Task: estimate the GFN1-xTB (tight binding) result for PtS (space group P42/mmc, #131) ((001) biaxial strain, ε = +1%) (remark: doubtful: it relaxed to a cell whose proportions differ from the given one's by over 8%).
Answer: mean atomic volume 19 Å³/atom
Experiment gives unstrained PtS (P42/mmc) a volume of 18.36 Å³/atom (diffraction).